First-principles data

| crystal | symmetry | system | theory | remark | result | experiment |
|---|---|---|---|---|---|---|
| Cu2ZrWO6 | R-3 | - | GGA-PBE | - | E_f -1.90 eV per atom | - |
| ordered W0.75Mo0.25Si2 | P2/m | - | r²SCAN | - | a-axis length 4.516 angstrom; b-axis lattice constant 4.543 angstrom; unit-cell edge length c 7.850 angstrom; density 8.993 g/cm3; mean NN distance 2.587 angstrom; angle β between the conventional lattice vectors a and c 90.37 deg | - |
| YAg3 | Fm-3m | - | WC | - | E_f -0.25 eV per atom | - |
| InTe | R3m | at 1.5 GPa | PBE+D3(BJ) | - | a-axis length 4.261 angstrom; unit-cell edge length c 25.46 angstrom; density 6.033 g/cm3; mean NN distance 2.798 angstrom; shortest interatomic distance involving In 2.759 angstrom | InTe (I4/mcm) at ambient pressure: density = 6.29 g/cm³ (298 K) |
| hafnium(IV) silicate | F-43m | -1.2% uniaxial strain along [111] | PET-OMat-S (machine-learned potential) | - | mean atomic volume 23.3 Å³ per atom | unstrained HfSiO4 (I41/amd): volume = 10.73 Å³/atom (diffraction) |
| tantalum monoarsenide | Fm-3m | - | GGA-PBEsol | - | N(E) within ~0.2 eV of E_F 0.786 states/eV per atom; G_H 45.86 GPa; VRH Young's modulus 126.3 GPa; ΔE relative to I41md 589.3 meV per atom; Poisson's ratio (Voigt–Reuss–Hill average) 0.377 | - |
| Sc2O3 | R-3 | - | rigid-ion Morse (force field) | - | ΔE relative to Pna21 20.71 meV per atom | - |
| CaF2-type nickel disilicide | - | +1.5% biaxial strain in the (001) plane | GFN1-xTB (tight binding) | - | mean atomic volume 15.0 Å³ per atom | unstrained NiSi2 (Fm-3m): volume = 13.17 Å³/atom (diffraction) |
| ordered SrZr0.5Ti0.5O3 | I4/m | -2.25% uniaxial strain along [110], other dimensions held | GGA-PBEsol | - | calculated direct band gap 2.776 eV | - |
| TaVO4 | I41md | - | GGA-PBE | - | net spin moment 0.33 Bohr magnetons per atom | - |
| ZnSnSeTe | R3m | - | GGA-PBE | - | density 4.973 g/cm3; mean NN distance 2.683 angstrom; a-axis length 4.129 angstrom | - |
| Y2HfGeO7 | Cm | at 2.5 GPa | r²SCAN | - | mean atomic volume 12.2 Å³ per atom | - |
| Rb2CuSbCl6 | P-3m1 | - | PET-OMat-S (machine-learned potential) | - | wavenumber of the lowest-lying optical phonon at the Brillouin zone centre (negative if imaginary) -58.89 cm^-1 | - |
| W3Mo2Si10 | C2/m | - | r²SCAN | - | mean atomic volume 13.4 Å³ per atom | - |
| In2AlGaSe6 | R3 | - | MACE-MPA-0 (machine-learned potential) | without LO-TO splitting | ω_max(Γ) 241 cm^-1 | - |
| ScZrCu2 | Pm | - | PW91 | - | N(E) within ~0.2 eV of E_F 0.820 states/eV per atom; average Fermi velocity 1.968 10⁵ m/s | - |
| In2BSb3 | P-3m1 | - | GGA-PBEsol | - | B_0 49 GPa | - |
| MoSi | P213 | - | GGA-PBEsol | - | N(E) within ~0.2 eV of E_F 0.668 states/eV per atom | - |
| BaHfH6 | R-3m | - | GGA-PBE | - | a-axis length 3.604 angstrom; unit-cell edge length c 19.65 angstrom; density 7.253 g/cm3; mean NN distance 2.041 angstrom | - |
| PdMg | P4/mmm | - | GGA-PBEsol | - | a-axis length 3.034 angstrom; unit-cell edge length c 3.367 angstrom; density 7.006 g/cm3; mean NN distance 2.727 angstrom | a = 3.03 Å (CuAu I type (L1_0), primitive tetragonal cell) |
| Pt2Al3 | P-3m1 | - | r²SCAN | - | mean atomic volume 15.9 Å³ per atom | - |
| γ-trisilicon tetranitride | Fd-3m | +1.6% biaxial strain in the (110) plane | GFN1-xTB (tight binding) | - | mean atomic volume 9.2 Å³ per atom | unstrained Si3N4 (P63/m): volume = 10.39 Å³/atom (200 K, diffraction) |
| InAl2N3 | Cmc21 | +1% biaxial strain in the (001) plane | GLLB-SC | - | calculated band-gap energy 3.65 eV | - |
| LiSrTiH6 | F-43m | - | GGA-PBEsol | - | mean atomic volume 12.1 Å³ per atom | - |
| SrSnSe3 | Pnma | - | GGA-PBE | - | density 5.188 g/cm3; mean NN distance 2.807 angstrom; a-axis length 7.623 angstrom; b-axis lattice constant 10.30 angstrom; unit-cell edge length c 7.229 angstrom; mean distance between the selenium site and the 2 closest atoms 2.754 angstrom | - |
| gamma-magnesium silver antimonide | - | -1.2% biaxial strain in the (001) plane | MACE-MPA-0 (machine-learned potential) | without LO-TO splitting | ω_max(Γ) 155 cm^-1 | - |
| B20 ruthenium monosilicide | - | -3% uniaxial strain along [111] | GGA-PBE | without LO-TO splitting | ω_max(Γ) 461 cm^-1 | - |
| ZrTaNb4N6 | C2/m | -1% biaxial strain in the (100) plane | r²SCAN | - | mean atomic volume 10.9 Å³ per atom | - |
| Ba2ZrSnO6 | Fm-3m | at 6 GPa | rigid-ion Morse (force field) | - | mean atomic volume 13.9 Å³ per atom | - |
| YLuO3 | P3m1 | - | AM05 | - | E_f -3.55 eV per atom | - |
| rutile SnO2 | P42/mnm | -0.8% biaxial strain in the (001) plane | GGA-PBEsol | - | strain energy per atom 1.631 meV per atom; direction-averaged in-plane stress σ_ip (positive for tension) -2.365 GPa | - |
| PdAuSn8 | C222 | +1.5% biaxial strain in the (100) plane | GGA-PBE | doubtful | N(E) within ~0.2 eV of E_F 0.455 states/eV per atom; strain energy per atom 2.157 meV per atom | - |